Computed values

Q: What does GW (G0W0 from HSE06) give for CaO₂ (calcium oxide) (Pnma, no. 62) (start: HSE06)?
A: The calculated band gap is 6.4 eV.

Q: What does HSE06 give for Na2ZrO3 (C2/m)?
A: The calculated band gap is 6.1 eV.

Q: What does r²SCAN+U+rVV10 give for epsilon-Fe₂O₃?
A: The calculated band gap is 2.2 eV.
In experiments on Fe2O3 (Pna21), the band gap is 2.1 eV (film, Tauc plot).

Task: estimate the r2SCAN result for Na6Mn5Te8 (Cm).
Answer: calculated band gap 1.8 eV